Simulation summary

| Formula | Space group | Case | Theory | Remark | Result | measured |
|---|---|---|---|---|---|---|
| LiSbSe2 | Pmmn | - | revTPSS | - | ΔH$_f$ -0.70 eV/atom | - |
| ordered GaAlSe$_{1.5}$S$_{1.5}$ | P1, no. 1 | (1,1) superlattice | DFT-PBE | - | ΔH$_f$ -0.78 eV/atom | - |
| MoSeTe | - | nanosheet, 2L, θ = 180°, Se atop Te | DFT-HSE06 | doubtful | EA 3.30 eV | - |
| Zn2STe | P3m1 | - | DFT-PBE | - | D$_{calc}$ 4.904 g/cm^3; average distance from each atom to its closest neighbor 2.440 Å; unit-cell edge length a 4.104 Å; unit cell dimension c 6.743 Å; average distance between S and its 4 nearest neighbours 2.435 Å | - |
| ordered In$_{0.5}$Ga$_{0.5}$S | - | nanosheet | PET-OMat-S+D3(BJ) (machine-learned potential) | - | ΔH$_f$ -0.57 eV/atom | - |
| HfTiNbN$_3$ | P3m1, no. 156 | - | DFT-PBE | doubtful: it includes the strain energy of another functional's geometry | ΔH$_f$ -1.44 eV/atom | - |
| KAgTa$_2$O$_6$ | P4/mmm, no. 123 | (2,2) superlattice | MACE-MPA-0 (machine-learned potential) | - | ΔH$_f$ -2.48 eV/atom | - |
| ordered Cd$_{0.5}$Zn$_{0.5}$Te | P3m1, no. 156 | - | DFT-PBEsol | - | ΔH$_f$ -0.37 eV/atom | - |
| GaS | - | nanosheet, double layer, interlayer rotation 180°, S–S eclipsed across the interface | LDA+SOC | - | IP 6.24 eV | - |
| In$_3$GaAl$_2$Sb$_3$As$_3$ | Pm, no. 6 | (2,2) superlattice | MACE-MPA-0 (machine-learned potential) | - | Debye characteristic temperature from elastic data 227.9 K | - |
| γ-MoNi$_3$ | - | - | PET-OMat-S (machine-learned potential) | - | atomic volume 11.8 A^3/atom | volume = 11.90 Å³/atom (diffraction) |
| PdCd$_2$Zn | Pmm2, no. 25 | - | DFT-r2SCAN | - | theoretical energy band gap 0.00 eV | - |